At the DFT (PBE) level, Hf₃Ru₂Ge₃ [Cmcm] shows a formation energy of -0.61 eV per atom.

According to r2SCAN+rVV10, LuSbTe [P4/nmm] has a formation energy of -0.71 eV per atom.

According to HSE06 hybrid DFT, Cs₄Zn₇Te₅O₂₄ [P312] has a calculated band gap of 3.41 eV.

According to r2SCAN meta-GGA, WCoSi [Ama2] has a shear modulus of 186 GPa and a Young's modulus of 464 GPa.

According to r2SCAN meta-GGA, CoNi₂Al₄ [P4/mmm] has a magnetic moment of 0.00 μB per atom.

According to r2SCAN meta-GGA, K₃OF [R3̄] has a calculated least direct gap of 1.75 eV.

According to r2SCAN meta-GGA, BaHgO₂ [P6₃22] has a density of 7.25 g/cm³, an energy above competing phases of 48 meV/atom and a cohesive energy of 3.78 eV/atom.

According to r2SCAN+rVV10, Cs₄CoO₂Te [Immm] has a magnetic moment of 0.00 μB per atom.

At the DFT (PBE) level, NiTi₄N₃ [P6₃/mmc] shows a density of 5.62 g/cm³, an energy above competing phases of 59 meV/atom, a cohesive energy of 6.57 eV/atom and a states at Fermi level of 0.74 per eV per atom.

At the HSE06 hybrid DFT level, AgSbO3 [Fd-3m] shows a calculated least direct gap of 2.12 eV. In experiments on it, the optical gap is 2.3 eV (at room temperature, by spectroscopic ellipsometry, on a polished pressed pellet).

At the r2SCAN meta-GGA level, K₂PdBi₂ [Cmmm] shows a magnetic moment of 0.00 μB per atom.

According to r2SCAN+U, GeVO₄ [I4₁md] has a density of 5.43 g/cm³ and an energy above competing phases of -4 meV/atom.

According to DFT (PBE), CsK₄CuO₃ [P4/mmm] has a formation energy of -1.01 eV per atom.

According to r2SCAN meta-GGA, NaScAs₂O₇ [C2] has a volume of 13.1 Å³ per atom.

At the r2SCAN meta-GGA level, UAsP [P4/nmm] shows a density of 9.22 g/cm³, a cohesive energy of 4.87 eV/atom and a states at Fermi level of 0.381 per eV per atom.

At the r2SCAN meta-GGA level, Cu₃Al₄ZrO₁₂ [Im3̄] shows a volume of 8.8 Å³ per atom.

According to HSE06 hybrid DFT, Cs₄Au₂(CN)Cl [R3m] has a calculated band gap of 3.88 eV.

At the a learned potential, on a structure that the potential relaxed and DFT didn't level, CsPt₂In [I4̄2d] shows a volume by a learned potential, on a structure that it relaxed and DFT didn't of 26.45 Å³ per atom, a formation energy by a learned potential, on a structure that it relaxed and DFT didn't of 0.395 eV per atom and an energy above rivals by a learned potential, on a structure that it relaxed and DFT didn't of 748 meV per atom.

At the HSE06 hybrid DFT level, Cs₃LiSi₅ [P4mm] shows a calculated least direct gap of 1.45 eV.

At the r2SCAN+U+rVV10 level, cochromite (CoCr₂O₄) shows a formation energy of -2.12 eV per atom. As measured, it has a formation enthalpy of -1432.2 kJ/mol (spinel, 298 K).

According to r2SCAN+rVV10, NaBa₂Ta₃O₁₀ [I4̄m2] has a shear modulus of 50.3 GPa and a Young's modulus of 130 GPa.

At the r2SCAN meta-GGA level, Y₂Mn₃Ni [R3̄m] shows a magnetic moment of 0.00 μB per atom.

At the r2SCAN meta-GGA level, Na₂MnTeO₆ [R3] shows a density of 4.51 g/cm³, an energy above competing phases of 9 meV/atom and a cohesive energy of 4.22 eV/atom.

At the r2SCAN+rVV10 level, Lu₂SnTe₄ [Pnma] shows a volume of 32.3 Å³ per atom.